Task: estimate the DFT-PBEsol result for hexagonal KBi4O6I [P6/mmm, #191].
Answer: electron effective mass 0.33 m_e

Q: What does rev-vdW-DF2 give for hexagonal SnSe [P6_3/mmc, #194]?
A: The formation energy is -0.41 eV/atom.
In experiments on SnSe (Pnma), the formation enthalpy is -0.488 eV/atom (298 K).

Task: estimate the DFT-PBE result for cubic AuAgCd2 [Fm-3m, #225].
Answer: lowest optical phonon at the zone centre (negative if imaginary) 74.36 cm⁻¹

Q: What does MACE-MPA-0 (machine-learned potential) give for NiAg2 [Immm]?
A: The volume is 15.6 Å³/atom.

Task: estimate the DFT-r2SCAN result for monoclinic LaScBr4Cl2 [Pm, #6] (ε_[001] = -1.5%, uniaxial) (remark: doubtful: the cell may not be fully relaxed).
Answer: lattice constant a 8.231 Å, lattice constant b 3.815 Å, lattice constant c 8.614 Å, density 3.860 g/cm³, mean distance to the nearest neighbour 2.800 Å and shortest distance from La to its first shell of neighbours 2.809 Å

Q: What does PBE+U give for triclinic NaV4Cr3O12 [P1, #1]?
A: The lattice constant a is 6.380 Å, the lattice constant b is 6.467 Å and the lattice constant c is 6.532 Å.

Task: estimate the HSE06@PBE result for monoclinic Au2BiAsO8 [C2, #5] (ε_[100] = +3%, uniaxial).
Answer: calculated band gap 2.43 eV

Q: What does vdW-DF-C09 give for orthorhombic SnPbO2 [Cmc2_1, #36] ((001) plane strained biaxially by +1.5%)?
A: The volume is 17.7 Å³/atom.

Q: What does PBE+D3 give for SrCaO2 [P-6m2] (-1% uniaxial strain along [1-100])?
A: The hole mass (harmonic mean over directions) is 0.794 m_e, the energy relative to the unstrained cell is 0.665 meV/atom and the uniaxial stress, positive in tension is -1.368 GPa.

Task: estimate the DFT-r2SCAN result for tetragonal CsSnIBr2 [P4/mmm, #123] (ε_[110] = -1%, uniaxial).
Answer: mean transverse strain 0.317 %

Q: What does DFT-PBE give for cubic BaZrO3 (ε_[111] = +1%, uniaxial) (remark: without LO-TO splitting)?
A: The highest zone-center phonon is 469 cm-1.
Experiment gives unstrained BaZrO3 (cubic perovskite, Pm-3m) a highest zone-centre phonon of 520 cm⁻¹ (ceramic, IR spectroscopy).

Task: estimate the DFT-PBEsol result for orthorhombic ZrSe2 [Pbcn, #60].
Answer: density 5.574 g/cm³, mean distance to the nearest neighbour 2.623 Å, lattice constant a 5.919 Å, lattice constant b 7.661 Å, lattice constant c 19.65 Å and mean distance from the Se site to its 3 nearest neighbours 2.663 Å
In the lab, ZrSe2 (hexagonal, P-3m1) shows a density of 5.48 g/cm³.

Task: estimate the DFT-PBEsol result for orthorhombic TaV3O8 [Cmmm, #65] ((100) plane strained biaxially by +0.8%).
Answer: largest spin moment on one atom 1.349 μB, energy relative to the unstrained cell 2.268 meV/atom and mean in-plane stress, positive in tension 4.635 GPa

Task: estimate the DFT-PBE result for ScInN2 [R-3m] (-1.5% uniaxial strain along [0001]).
Answer: calculated band gap 1.96 eV

Q: What does DFT-PBE give for tetragonal SrCaW2S6 [P4/mmm, #123]?
A: The formation energy is -0.94 eV/atom.

Q: What does MACE-MPA-0 (machine-learned potential) give for trigonal TiSiC2 [P3m1, #156]?
A: The lowest optical phonon at the zone centre (negative if imaginary) is 52.08 cm⁻¹.

Q: What does DFT-r2SCAN give for a sheet of TiSnSSe3 (+3% uniaxial strain along a shortest lattice vector, other dimensions held)?
A: The mean distance to the nearest neighbour is 2.548 Å, the height between the outermost atoms is 3.070 Å, the shortest distance from S to its first shell of neighbours is 2.388 Å and the longest distance from S to its first shell of neighbours is 2.625 Å.

Task: estimate the rigid-ion Morse (force field) result for cubic BaTiO3 [Pm-3m, #221] (at 4 GPa, starting from the I4/mcm structure).
Answer: volume 12.5 Å³/atom
Experiment gives BaTiO3 (Pm-3m) at ambient pressure a volume of 13.14 Å³/atom (298 K, diffraction).

Q: What does DFT-PBEsol give for trigonal GaB2N2P [P3m1, #156] (lattice fixed to that of AlB2N2P)?
A: The elastic constant C13 is 106.4 GPa, the elastic constant C33 is 578.1 GPa, the elastic constant C44 is 135.0 GPa, the Poisson's ratio (Hill average) is 0.259, the longitudinal speed of sound in a polycrystal is 9.693 km/s and the transverse speed of sound in a polycrystal is 5.529 km/s.

Task: estimate the DFT-PBE result for orthorhombic VCuNi [Imm2, #44] (lattice fixed to that of VPtNi).
Answer: mean distance to the nearest neighbour 2.610 Å and mean distance from the Cu site to its 12 nearest neighbours 2.655 Å

Q: What does SevenNet-l3i5 (machine-learned potential) give for trigonal HfCrSb2 [P-3m1, #164] (remark: not the ground state)?
A: The volume is 22.3 Å³/atom.

Task: estimate the PBE+D3(BJ) result for hexagonal BiVSe4 [P-6m2, #187] ((0001) plane strained biaxially by +0.5%).
Answer: density of states within about 0.2 eV of the Fermi level 0.536 states/eV per atom, spin polarisation near the Fermi level -5.11 %, largest spin moment on one atom 0.982 μB, energy relative to the unstrained cell 0.337 meV/atom and mean in-plane stress, positive in tension 0.437 GPa

Task: estimate the DFT-PBE result for Na2LaYO4 [C2/m] (-3% uniaxial strain along [100], other dimensions held).
Answer: electron effective mass 0.46 m_e

Q: What does r2SCAN0 give for trigonal In4AlBP6 [P3m1, #156]?
A: The calculated smallest direct gap is 0.972 eV.